{"formula": "In3N2As", "sg": "I-4m2", "xc": "HSE06", "atomic volume [Å³ per atom]": 19.1}
{"formula": "InSb2", "sg": "P-3m1", "xc": "PBEsol", "atomic volume [Å³ per atom]": 28.1}
{"formula": "Ga3Rh2Ni", "sg": "P4/mmm", "xc": "r2SCAN", "atomic volume [Å³ per atom]": 13.0}
{"formula": "BiSnBa2", "sg": "P4/mmm", "xc": "HSE06", "atomic volume [Å³ per atom]": 37.6}
{"formula": "Sc2Ru3Ir", "sg": "R-3m", "xc": "r2SCAN", "atomic volume [Å³ per atom]": 16.3}
{"formula": "CrNb8", "sg": "I4/mmm", "xc": "PBEsol", "atomic volume [Å³ per atom]": 16.8}
{"formula": "ZnPdYLa", "sg": "F-43m", "xc": "SOGGA", "atomic volume [Å³ per atom]": 22.7}
{"formula": "Pt4VMnNb2", "sg": "Cmmm", "xc": "r2SCAN", "atomic volume [Å³ per atom]": 15.3}
{"formula": "Cu2SrO2", "sg": "I41/amd", "case": "under uniaxial strain of +0.8% in the [110] direction", "xc": "PBEsol", "atomic volume [Å³ per atom]": 14.3}
{"formula": "zinc-blende BeS", "sg": "F-43m", "xc": "PET-OMat-S+D3(BJ) (machine-learned potential)", "atomic volume [Å³ per atom]": 14.0}
{"formula": "cubic antiperovskite AgMn3N", "xc": "r2SCAN", "remark": "not the ground state", "atomic volume [Å³ per atom]": 13.1, "experiment": "volume 12.99 Å³/atom (diffraction)"}
{"formula": "Zn5S2SeTe2", "sg": "R3m", "case": "under uniaxial strain of +1% in the [1-100] direction", "xc": "MACE-MPA-0+D3(BJ) (machine-learned potential)", "atomic volume [Å³ per atom]": 23.7}